Calculated properties

Crystal	Space group	Theory	Remark	Bulk modulus B [GPa]	lab value
orthorhombic caesium lead bromide	Pnma, orthorhombic	r2SCAN+D4	-	19	bulk modulus 15.5 GPa
rhodochrosite (manganous carbonate)	R3̄c, rhombohedral	r2SCAN0	-	117	bulk modulus 107 GPa
cubic diindium trioxide	-	r2SCAN+rVV10	-	174	bulk modulus 184 GPa (powder, synchrotron XRD in diamond anvil cell at room temperature)
C15 ZrFe₂	-	r2SCAN+D4	-	136	bulk modulus 148.2 GPa (C15, 0.9% porosity, ultrasonic velocities)
eitelite Na₂Mg(CO₃)₂	-	PBE, Reuss's bound, as under hydrostatic pressure	-	58	bulk modulus 68.6 GPa (single crystal, synchrotron single-crystal XRD in a diamond-anvil cell)
cubic BaTiO3	Pm-3m	AM05	-	174	bulk modulus 200 GPa (cubic perovskite)
beryllium telluride	F4̄3m, cubic	AM05	-	58	bulk modulus 66.8 GPa
gahnite (zinc aluminate)	-	optB88-vdW	-	197	bulk modulus 201.7 GPa (normal spinel, high-pressure powder X-ray diffraction)
B1 titanium(IV) carbide	-	HSEsol	-	289	bulk modulus 241 GPa (single crystal, 298 K)
elemental rhodium	Fm3̄m, cubic	vdW-DF3-opt2	-	277	bulk modulus 280 GPa (fcc, 298 K, annealed)
CeVO4	I41/amd	RPBE	-	80	bulk modulus 112 GPa (powder, high-pressure XRD)
kagome-staircase nickel orthovanadate	-	r2SCAN+U	-	142	bulk modulus 139 GPa (orthorhombic kagome staircase, 300 K, high-pressure synchrotron powder XRD)
BaV₂O₆·H₂O	P2₁2₁2₁, orthorhombic	AM05, Reuss's bound, as under hydrostatic pressure	-	22	-
filled skutterudite PrRu₄P₁₂	-	optB88-vdW	-	157	bulk modulus 207 GPa (give or take 12, at room temperature, by x-ray diffraction under pressure, on a powder)
tetragonal magnesium difluoride	-	RPBE	-	81	bulk modulus 101 GPa (TiO2 type)
GdVO4	I41/amd	revPBE+D3	-	126	bulk modulus 114.6 GPa (powder, ultrasonic measurements)
rock-salt europium monoselenide	-	PBEsol	-	51	bulk modulus 53 GPa (cubic)
ferroelectric sodium nitrite	-	vdW-DF-cx	-	24	bulk modulus 21.9 GPa (single crystal, X-ray diffraction in a diamond anvil cell)
face-centered cubic gold	-	revPBE	-	126	bulk modulus 166 GPa (298 K)
zinc chromite	Fd3̄m, cubic	BLYP	-	166	bulk modulus 183.1 GPa (spinel)
halite (common salt)	-	B3LYP	-	24	bulk modulus 24.1 GPa
Co3Al2Si3O12	Ia-3d	PBE+D3	D3 may have made this false	174	-
huebnerite manganese tungsten oxide	-	SCAN	-	143	bulk modulus 131 GPa (single crystal, high-pressure single-crystal diffraction of Macavei and Schulz)
Ca2N	R-3m	PBEsol	-	36	bulk modulus 45 GPa (synchrotron powder XRD in a diamond-anvil cell at room temperature)